DFT results

With PBEsol, we obtain for vacancy-ordered double perovskite cesium tellurium chloride in Fm-3m, #225 (-1.5% [110] uniaxial strain) an average volume per atom of 31.4 Å³/atom. In experiments on unstrained Cs2TeCl6 (Fm-3m), the volume is 31.69 Å³/atom (diffraction).
With PBE, we obtain for CsPbClBr2 in P4/mmm, #123 (1 GPa) an average volume per atom of 39.5 Å³/atom.
With SevenNet-0 (machine-learned potential), we obtain for In3AlP4 in P-43m, #215 (biaxially strained by -1.2% in the (001) plane) an average volume per atom of 24.6 Å³/atom.
With EAM (force field), we obtain for TaWMo in Fmm2, #42 (biaxially strained by +1.6% in the (001) plane) an average volume per atom of 16.7 Å³/atom.
Calculations on Ce3HfO8 in C2/m, #12 with r2SCAN yield an average volume per atom of 12.7 Å³/atom.
With PBE, we obtain for HfW2TiO8 in Pmmm, #47 an average volume per atom of 11.7 Å³/atom.
Calculations on CuGaS2 (copper gallium sulfide) in P3m1, #156 (biaxially strained by -1% in the (0001) plane) with PBEsol yield an average volume per atom of 18.2 Å³/atom. Experiment gives unstrained CuGaS2 (I-42d) a volume of 18.72 Å³/atom (diffraction).
With PBE, we obtain for RuCo3Si4 in R3, #146 (biaxially strained by -2% in the (0001) plane) an average volume per atom of 11.3 Å³/atom.
With LDA, we obtain for Sn2ZnO3 in P4/nmm, #129 an average volume per atom of 16.5 Å³/atom.
With PBE, we obtain for ZrV2Nb2N5 in Imm2 an average volume per atom of 10.3 Å³/atom.
With LDA, we obtain for TaMo3N2 in C2/m, #12 an average volume per atom of 11.9 Å³/atom.
With PBE, we obtain for Sr2ZrO4 in Pbam, #55 (biaxially strained by +0.5% in the (010) plane) an average volume per atom of 15.4 Å³/atom.
With PET-OMAD-S (machine-learned potential), we obtain for Hf3CN2 in P2/m, #10 (biaxially strained by +1% in the (100) plane) an average volume per atom of 11.8 Å³/atom.
With r2SCAN, we obtain for InAu2Sb3 in P3m1, #156 an average volume per atom of 29.9 Å³/atom.
With PBEsol, we obtain for CaCu5-type LaCo5 in P6/mmm, #191 an average volume per atom of 13.8 Å³/atom. Experiment gives it a volume of 14.96 Å³/atom (diffraction).
With rev-vdW-DF2, we obtain for WPtS4 in P-6m2, #187 (1.5 GPa) an average volume per atom of 18.0 Å³/atom.
Calculations on Ni3Pd3Sn2 in Pm, #6 with LDA yield an average volume per atom of 13.7 Å³/atom.
With PBEsol, we obtain for Zn2Cd4SeTe5 in Pmm2, #25 (biaxially strained by +1.6% in the (010) plane) an average volume per atom of 31.6 Å³/atom.
Calculations on Sr2ZnWO6 (strontium zinc tungstate) in Fm-3m, #225 (2 GPa) with PET-OMat-S (machine-learned potential) yield an average volume per atom of 12.9 Å³/atom. Measurements on Sr2ZnWO6 (Fm-3m) at ambient pressure find a volume of 12.59 Å³/atom (diffraction).
With rev-vdW-DF2, we obtain for Ge4S2SeTe in Pm, #6 an average volume per atom of 23.5 Å³/atom.
Calculations on LaFe3Sn2 in P6/mmm, #191 with WC yield an average volume per atom of 18.8 Å³/atom.
Calculations on Mg3MnFeO5 in Cm, #8 with PBE+U yield an average volume per atom of 10.2 Å³/atom.
With SevenNet-0 (machine-learned potential), we obtain for Mg2Zn3O5 in Imm2 (+1.5% biaxial strain in the (010) plane) an average volume per atom of 12.6 Å³/atom.
Calculations on fluorite-type platinum dialuminide (biaxially strained by -1% in the (001) plane) with MEAM (force field) yield an average volume per atom of 18.7 Å³/atom. Measurements on unstrained PtAl2 (Fm-3m) find a volume of 17.20 Å³/atom (diffraction).